[hybrid DFT (HSE06)] tetragonal WSc₂O₆ (P4₂/mnm): volume = 12 Å³ per atom
[r2SCAN+rVV10] rhombohedral ordered MgTe₀.₅S₀.₅ (R3m): volume = 28 Å³ per atom
[DFT (r2SCAN)] D8m pentavanadium trisilicide: volume = 13 Å³ per atom [observed: volume = 13.21 Å³/atom (diffraction)]
[DFT (r2SCAN)] Mg2Sb2Te5 (P-3m1): volume = 31 Å³ per atom
[r2SCAN+rVV10] orthorhombic Tm₂TeS₂ (Immm): volume = 28 Å³ per atom
[DFT (r2SCAN)] monoclinic Pb₂In₈Tl (C2/m): volume = 28 Å³ per atom
[DFT (r2SCAN)] cubic Al₆Tl₈Si₆O₂₄ClF (P23): volume = 18 Å³ per atom
[DFT (r2SCAN)] GaO (Imm2): volume = 15 Å³ per atom
[r2SCAN+rVV10] cubic ordered Ga₀.₂₅Al₀.₇₅As (P4̄3m): volume = 23 Å³ per atom
[r2SCANh] trigonal WCrFeO₆ (P312): volume = 10 Å³ per atom
[DFT-PBEsol] orthorhombic FeBaN₃ (Cmcm): volume = 17 Å³ per atom
[DFT (r2SCAN)] SrMgZnN2 (P-3m1): volume = 14 Å³ per atom
[DFT (r2SCAN)] rhombohedral ordered CaIn₁.₂Al₁.₈ (R3̄m): volume = 22 Å³ per atom
[r2SCAN+D4] HfTa2 (P-3m1): volume = 19 Å³ per atom
[r2SCAN+rVV10] Rb2MgI2Cl2 (I4/mmm): volume = 33 Å³ per atom
[r2SCAN+rVV10] tetragonal MoHf₂Te₂ (I4/mmm): volume = 23 Å³ per atom
[r2SCANh] CdP2 (I4122): volume = 22 Å³ per atom [observed: CdP2 (Pna21): volume = 23.07 Å³/atom (diffraction)]
[r2SCANh] CdGa25P25S (R3): volume = 20 Å³ per atom
[DFT (r2SCAN)] orthorhombic AlGaO₃ (Pnma): volume = 10 Å³ per atom
[DFT (r2SCAN)] PtAg (P-6m2): volume = 16 Å³ per atom
[DFT (r2SCAN)] tetragonal TcPaGe (P4/nmm): volume = 20 Å³ per atom
[DFT (r2SCAN)] rhombohedral ScGeTe₃ (R3̄): volume = 33 Å³ per atom
[r2SCANh] wolframite-type MgWO4 (P2/c): volume = 11 Å³ per atom [observed: volume = 11.00 Å³/atom (diffraction)]
[DFT (r2SCAN)] BaCaSn2Te2O12 (P-3): volume = 15 Å³ per atom